DFT results

## hcp yttrium, under an applied pressure of 1.5 GPa
DFT-PBEsol results
lattice parameter a: 3.554 Å
unit-cell parameter c: 5.541 Å
density ρ: 4.872 g/cm^3
mean nearest-neighbour (NN) spacing: 3.448 Å
min. Y–1NN distance: 3.448 Å
longest Y–X distance (X = first-shell neighbor): 3.554 Å
expt.: Y (P63/mmc) at ambient pressure: a = 3.648, c = 5.732 Å (literature value to which the La-Y film series was scaled); Y (hcp, P63/mmc) at ambient pressure: density 4.472 g/cm³ (298 K)

## InAl$_2$N$_3$ (space group P3m1)
DFT-PBEsol results
lattice parameter a: 3.229 Å
unit-cell parameter c: 8.018 Å
density ρ: 4.835 g/cm^3
mean nearest-neighbour (NN) spacing: 1.922 Å

## LaAgPb$_2$ (space group P4/nmm)
optB88-vdW results
lowest ω$_{opt}$(Γ) (< 0 if imaginary): 25.25 cm⁻¹

## AlTi (space group P63/mmc)
vdW-DF-cx results
DOS within ~0.2 eV of E$_F$: 1.159 states/eV per atom
mean magnitude of the group velocity on the Fermi surface: 3.051 10⁵ m/s

## B2 ScAg (space group Pm-3m), at 10 GPa
PET-MAD-S 1.6 (machine-learned potential) results
V/N: 18.1 Å³/atom
expt.: ScAg (Pm-3m) at ambient pressure: volume 19.86 Å³/atom (diffraction)

## ScAlIn$_2$ (space group P4/mmm)
PET-OMAD-S (machine-learned potential) results
isotropic aggregate V$_S$: 2.393 km/s
elastic Debye temperature θ$_D$: 291.1 K

## α-hafnium metal, under +2.25% shear between [1$\bar{1}$00] and [11$\bar{2}$0]
DFT-PBEsol results
DOS within ~0.2 eV of E$_F$: 0.813 states/eV per atom
direction-averaged Drude plasma frequency: 4.225 eV
ρ$_{0λ}$ averaged over transport directions: 13.57 10⁻¹⁶ Ω m²
energy relative to the unstrained structure: 1.783 meV/atom
tangential stress: 1.240 GPa

## cuprite dicopper oxide, under biaxial strain of -1.5% in the (001) plane
PET-OMAD-S+D3(BJ) (machine-learned potential) results
energy relative to the unstrained structure: -0.258 meV/atom
average in-plane stress (tensile positive): 0.193 GPa

## Nb$_4$Al$_2$CN (space group P$\bar{3}$m1)
DFT-PBEsol results
lattice parameter a: 3.053 Å
unit-cell parameter c: 13.94 Å
density ρ: 6.663 g/cm^3
mean nearest-neighbour (NN) spacing: 2.333 Å

## NaNCS (space group R3m)
r²SCAN+SOC results
V/N: 19.4 Å³/atom
expt.: NaNCS (Pnma): volume 19.36 Å³/atom (diffraction)

## VNbCB (space group P3m1)
DFT-PBE results
E$_f$: -0.52 eV per atom

## MgZnSe$_2$ (space group R$\bar{3}$m)
DFT-PBE results
remark: doubtful
harmonic average of the effective mass of holes over crystal directions: 0.599 m0